Calculations on La2SSe2 (P-6m2) (-1.5% biaxial (10-10) strain at constant perpendicular cell length) with HSE06@PBE yield a calculated direct band gap of 2.577 eV.
Calculations on SrMn2As2 (P-3m1) (-0.8% (0001) biaxial strain) with DFT-PBE yield a magnetic moment per atom of 0.0 μ_B/atom.
With GW (G0W0 from PBE), we obtain for PbSnO2 (P4mm) a calculated direct band gap of 2.336 eV.
With EAM (force field), we obtain for L10 NiFe (P4/mmm) (+1% biaxial strain in the (001) plane, other dimensions held) (remark: without LO-TO splitting) an ω_max(Γ) of 472 cm-1.
Calculations on WO3 (Cmcm) (+2.4% biaxial strain in the (010) plane) with DFT-PBE yield a cell length a of 5.645 Å, a cell length b of 5.418 Å, a unit-cell edge length c of 7.718 Å, a density of 6.522 g/cc, an average nearest-neighbor distance ⟨dNN⟩ of 1.839 Å and a shortest O nearest-neighbour distance of 1.803 Å. In experiments on unstrained WO3 (P21/c), the density is 7.16 g/cm³ (specific gravity).
Calculations on Sm2YCdZn4 (R-3m) with PET-OMat-S (machine-learned potential) yield a lowest zone-center optical phonon frequency (negative if imaginary) of 62.41 cm-1.
Calculations on Mn3Fe3Pb2 (P-6m2) with DFT (LDA) yield an E_form of 0.4 eV per atom.
With HSE06@PBE, we obtain for HfSSe (P2/m) a calculated direct band gap of 1.462 eV.
Calculations on rhodium aluminide (P3m1) with MACE-MPA-0 (machine-learned potential) yield an E_form of -0.4 eV per atom. As measured, RhAl (Pm-3m) has a formation enthalpy of -212.7 kJ/mol (powder, direct synthesis calorimetry).
With PET-OMat-S (machine-learned potential), we obtain for tetragonal PbTiO3 (P4mm) (+2% biaxial strain in the (001) plane) an average volume per atom of 14 A^3/atom. Measurements on unstrained PbTiO3 (P4mm) find a volume of 12.67 Å³/atom (158 K, diffraction).
With DFT (LDA), we obtain for Al3B4N7 (Cm) (at 2 GPa) a hole effective mass (harmonic mean over directions) of 1.188 m₀.
Calculations on MnSnO4 (Cmmm) with DFT (LDA) yield an average volume per atom of 10 A^3/atom.